Crystal	Space group	Case	Theory	Result	measured
higher manganese silicide Mn4Si7	-	under uniaxial strain of -1.6% in the [001] direction	DFT-HSE06	calculated E_g (direct) 1.588 eV	Mn4Si7 (P-4c2): smallest direct gap 0.9 eV (film, optical absorption)
MgCd5ZnTe7	R3m, No. 160	under uniaxial strain of -2% in the [11-20] direction	DFT-r2SCAN	calculated E_g (direct) 1.202 eV	-
C24H14N2O2Se2	P21/c, No. 14	-	HSEsol	calculated E_g (direct) 1.599 eV	-
Rb2PbF2I4	I4/mmm, No. 139	-	DFT-HSE06	calculated E_g (direct) 1.296 eV; hole effective mass m_h* harmonically averaged over directions 0.837 m0	-
double perovskite Ba2CdWO6	-	-	RS-DDH	calculated E_g (direct) 5.128 eV	-
InAl4N2P3	I-4m2, No. 119	-	TASK	calculated E_g (direct) 0.499 eV	-
InAl5SbAs5	P3m1, No. 156	-	M05-2X	calculated E_g (direct) 3.515 eV	-
C6H4BrNO	P21, No. 4	pressure: 2 GPa	HSE06+D3	calculated E_g (direct) 2.573 eV	-
chalcostibite CuSbS2	Pnma	-	r2SCANh	calculated E_g (direct) 1.613 eV	smallest direct gap 1.41 eV (orthorhombic chalcostibite, powder, UV-VIS-NIR diffuse reflectance)
BaSbSe2F	P21/c, No. 14	-	HSE06+D3(BJ)	calculated E_g (direct) 2.091 eV	-
Ba2GaO3Br	P4/nmm, No. 129	pressure: 9 GPa	revPBE0	calculated E_g (direct) 4.678 eV	-
silver aluminum telluride	I-42d, No. 122	-1.5% biaxial strain parallel to (100)	DFT-r2SCAN	calculated E_g (direct) 1.722 eV	unstrained AgAlTe2 (I-42d): band gap 2.27 eV (300 K, room-temperature measurement quoted from Tell et al.)